Simulation summary

crystal & space group & case & functional & remark & result & observed \\
\hline
chalcopyrite SnZnSb$_2$ & - & - & SCAN+rVV10 & doubtful: it includes the strain energy of another functional's geometry & heat of formation 0.0 eV atom⁻¹ & - \\
TiSn$_2$S$_3$Te$_3$ & #156 & - & r2SCAN+rVV10 & - & ρ$_{calc}$ 5.341 g/cm³; mean distance between the titanium site and the 3 closest atoms 2.449 Å & - \\
Sr2LuSbO6 & C2/m & - & r2SCAN meta-GGA & - & incompressibility 154 GPa & - \\
Ti$_2$O$_3$ & #206 & at the lattice parameters of Mn$_2$O$_3$ & DFT (PBEsol) & - & incompressibility 218 GPa & unstrained Ti2O3 (R-3c): bulk modulus 206 GPa (powder, synchrotron X-ray diffraction in a diamond anvil cell) \\
Ta$_2$TiCr$_2$C$_5$ & #160 & - & rMS-RPBEl & doubtful & heat of formation -0.4 eV atom⁻¹ & - \\
Al$_2$NiRu & #123 & - & PET-OMat-S (machine-learned potential) & - & heat of formation -0.7 eV atom⁻¹ & - \\
TaO$_2$ & #88 & under +4.5% shear between [110] and [001] & HSE06 hybrid DFT & - & computed band gap E$_g$ 1.3 eV & TaO2 (P42/mnm): band gap 0.3 eV (film, spectroscopic ellipsometry) \\
C$_4$H$_{10}$F$_4$SiS$_2$ & #14 & - & HSE06+D3 & - & computed lowest direct bandgap 6.703 eV & - \\
Mn$_8$MoW$_3$ & #156 & - & SCAN & - & mean atomic volume 12 Å³/atom & - \\
MnGe$_3$S$_2$Te$_2$ & #166 & - & PBEsol+DMFT & - & largest long-lived d-shell local moment in the paramagnetic state 4.794 μ_B; largest equal-time local magnetic moment of any d shell 4.816 μ_B & - \\
InTe2 & Pa-3 & - & rVV10 & - & D(E) averaged from about 0.4 eV below to about 0.4 eV above E$_F$ 0.501 states/eV per atom; energy per atom referenced to the Cmcm structure 56.66 meV atom⁻¹ & - \\
TaTe$_2$ & #160 & at p = 6 GPa & LDA (VWN) & - & D(E) averaged from about 0.2 eV below to about 0.2 eV above E$_F$ 0.855 states/eV per atom; mean magnitude of the group velocity on the Fermi surface 2.722 10⁵ m/s & - \\
AgLiB$_2$S$_4$ & #82 & - & PBEsol+D3(BJ) & - & hole conductivity effective mass (directional harmonic mean) 1.037 m₀ & - \\
SnZrCa$_2$PN$_3$ & #6 & - & r2SCAN meta-GGA & - & cell length a 6.343 Å; lattice parameter b 3.378 Å; cell parameter along the c axis 6.372 Å; ρ$_{calc}$ 4.720 g/cm³; average nearest-neighbor distance 2.283 Å; angle between the a and c axes of the conventional cell 110.7 degrees & - \\
Al$_4$CuZnO$_8$ & #216 & - & SevenNet-0 (machine-learned potential) & - & mean atomic volume 10 Å³/atom & - \\
In$_2$Ni$_2$Cu & #164 & - & MACE-MPA-0 (machine-learned potential) & - & C44 45.03 GPa; VRH Poisson's ratio 0.356; longitudinal acoustic velocity (polycrystalline average) 4.074 km/s; aggregate shear-wave velocity V$_S$ 1.924 km/s; Debye temperature (elastic) 253.6 K & - \\
FeW3 & Fm-3m & - & DFT (PBEsol) & - & magnetization M 0.5 μ_B/atom & - \\
SrTlO6I & P312 & - & DFT (PBEsol) & doubtful: two programs disagree under PBEsol & hole conductivity effective mass (directional harmonic mean) 5.296 m₀ & - \\
Au$_5$Pd$_4$ & #139 & - & mBEEF & - & D(E) averaged from about 0.2 eV below to about 0.2 eV above E$_F$ 0.529 states/eV per atom & - \\
Cu$_3$Co$_4$ & #166 & - & r2SCAN meta-GGA & - & heat of formation 0.1 eV atom⁻¹ & - \\
GaSrSiH & #156 & (10$\bar{1}$0) plane strained biaxially by +2.4%, remaining dimensions unchanged & rev-vdW-DF2 & - & electron effective mass m* 0.26 m₀ & - \\
BaKP & #216 & - & RS-DDH & - & absorption edge at α = 10 μm⁻¹ 2.895 eV; reflectivity at 589 nm 20.39 %; real refractive index (589 nm) 2.647; Im(ñ) at 589 nm 0.002; real refractive index (193 nm) 1.310; Im(ñ) at 193 nm 1.455 & - \\
Li2NiO2 & P-3m1 & spins up-up-down & DFT (PBEsol) & - & average nearest-neighbor distance 1.935 Å & - \\
PdTa & #129 & uniaxial strain ∥ [100]: +2% & HSE06 hybrid DFT & - & computed band gap E$_g$ 0.0 eV & - \\